titanium orthosilicate (TiSiO4) (P-421m, no. 113) / mBJ / reciprocal of the direction-averaged inverse hole effective mass: 2.088 m_e
MgCdZn3Te5 (R3m, no. 160) / GGA-PBEsol / D_calc: 5.333 g/cm³ / mean NN distance: 2.663 Å / a-axis lattice constant: 4.388 Å / c-axis lattice parameter: 54.39 Å / ⟨d_NN⟩ (Te site, 4-fold coordination): 2.700 Å
Hf2ZrTiO8 (Pmm2), -1% biaxial strain in the (001) plane / GGA-PBEsol / reciprocal of the direction-averaged inverse hole effective mass: 2.740 m_e / energy relative to the unstrained structure: 1.321 meV per atom / average in-plane stress (tensile positive): -1.097 GPa
rutile hafnium(IV) oxide / DFT-LDA / average volume per atom: 12.1 A^3/atom; vs experimental value: HfO2 (P21/c): volume 11.53 Å³/atom (diffraction)
beta-bismuth(I) iodide, +3% uniaxial strain along [100] / PET-OMat-S+D3(BJ) (machine-learned potential) / energy relative to the unstrained structure: 1.377 meV per atom / tension-positive uniaxial stress: 0.370 GPa
HfCrSb2 (P-3m1, no. 164), -1% biaxial strain in the (0001) plane / GGA-PBEsol / theoretical energy gap: 0.00 eV
Bi2Al4O9 (Pbam, no. 55), -1% biaxial strain in the (001) plane / GGA-PBE / average volume per atom: 12.2 A^3/atom; vs experimental value: unstrained Bi2Al4O9 (Pbam): volume 11.91 Å³/atom (300 K, diffraction)
Li3Co2NiO6 (C2/m, no. 12), +1.6% biaxial strain in the (001) plane / GGA-PBEsol / a-axis lattice constant: 12.68 Å / lattice constant b: 2.853 Å / c-axis lattice parameter: 5.581 Å / D_calc: 4.956 g/cm³ / mean NN distance: 1.940 Å / shortest Li–neighbor distance in the first coordination shell: 2.027 Å
NaZn2 (P6/mmm, no. 191), at 4 GPa / GGA-PBEsol / a-axis lattice constant: 4.529 Å / c-axis lattice parameter: 2.779 Å / D_calc: 5.171 g/cm³ / mean NN distance: 2.670 Å / shortest Na–neighbor distance in the first coordination shell: 2.779 Å / maximum first-shell Na–neighbour separation r_max: 2.961 Å
elemental bismuth (Bi) (Fm-3m, no. 225) / PBEsol+SOC / average Fermi velocity: 11.69 10⁵ m/s
tetragonal perovskite barium metatitanate / GW (G₀W₀@PBE) / theoretical smallest valence-to-conduction band gap at the same k-point: 3.667 eV; vs experimental value: smallest direct gap 3.05 eV (298 K, optical absorption)
TbCuIn (P-62m, no. 189), -2.25% biaxial strain in the (0001) plane / PET-OMat-S (machine-learned potential) / average volume per atom: 21.0 A^3/atom
VN (Fm-3m), at 9 GPa / GGA-PBE / bulk elastic modulus: 355 GPa; vs experimental value: VN (Fm-3m): bulk modulus 267.7 GPa (film, from elastic constants measured by line-focus acoustic microscopy)
Li3AlAs2Mo2O14 (P-1, no. 2), -2.4% uniaxial strain along [001] / PBE0@PBE / theoretical energy gap: 5.46 eV
Zr2HfO6 (P-3m1) / GGA-PBE / average volume per atom: 11.1 A^3/atom
In2Ga2SSe3 (P3m1, no. 156), at 0.5 GPa / r2SCAN+D3(BJ) / a-axis lattice constant: 3.827 Å / c-axis lattice parameter: 16.21 Å / D_calc: 5.151 g/cm³ / mean NN distance: 2.514 Å / shortest Se–neighbor distance in the first coordination shell: 2.475 Å / maximum first-shell Se–neighbour separation r_max: 2.600 Å
Al2AsSb (Pmm2) / DFT-LDA / m_e*: 0.14 m_e
FeCoPtNi (Pmmm, no. 47) / vdW-DF-cx / average volume per atom: 12.0 A^3/atom
PbGeBr6 (P312), on the lattice of PbSnBr6 / rev-vdW-DF2 / theoretical energy gap: 0.87 eV
KLiTaNbO6 (R3, no. 146) / GGA-PBE / average volume per atom: 13.0 A^3/atom
sinoite (disilicon dinitride oxide), -1% biaxial strain in the (001) plane / PET-OMat-S (machine-learned potential) / average volume per atom: 11.9 A^3/atom; vs experimental value: unstrained Si2N2O (Cmc21): volume 11.76 Å³/atom (diffraction)
HfAlC2 (R-3m, no. 166) / MACE-MPA-0 (machine-learned potential) / average volume per atom: 11.4 A^3/atom
Pb2Si4C3Ge3 (P3m1, no. 156) / rev-vdW-DF2 / average volume per atom: 18.0 A^3/atom
In3P2As (I-4m2), +1.6% biaxial strain in the (100) plane / r2SCAN meta-GGA / reciprocal of the direction-averaged inverse hole effective mass: 0.096 m_e / energy relative to the unstrained structure: 5.359 meV per atom / average in-plane stress (tensile positive): 1.986 GPa